## Cs2LiCoCl6 (space group P-3m1)
r2SCAN results
ρ_calc: 3.40 g/cm^3
signed distance to the hull of all other phases (positive above): -17 meV per atom
cohesive energy: 3.28 eV/atom

## MnPtGe2O6 (space group Cmmm)
r2SCAN results
formation enthalpy: -1.51 eV/atom

## hexagonal CrU₂ (space group P6/mmm)
r2SCAN results
net spin moment: 0.00 Bohr magnetons per atom

## UVO5 (space group Pma2)
r2SCAN+rVV10 results
V_avg (vs. Li, lower cutoff 0.05 V): 0.88 V
specific capacity for lithium down to 0.05 V: 726 mAh/g
volume change on Li uptake down to 0.05 V: 65 %

## orthorhombic Fe₂BaSe₃ (space group Amm2)
r2SCAN+rVV10 results
formation enthalpy: -1.08 eV/atom

## monoclinic antimony(III) sulfide (space group P2₁/m)
r2SCAN+rVV10 results
atomic volume: 27.2 Å³ per atom
expt.: Sb2S3 (Pnma): volume = 24.16 Å³/atom (diffraction)

## B2 ZnTi
r2SCAN results
shear modulus of elasticity: 60 GPa
Young's modulus: 156 GPa

## Fe2OBr2F (space group P-1)
r2SCAN+rVV10 results
atomic volume: 21.0 Å³ per atom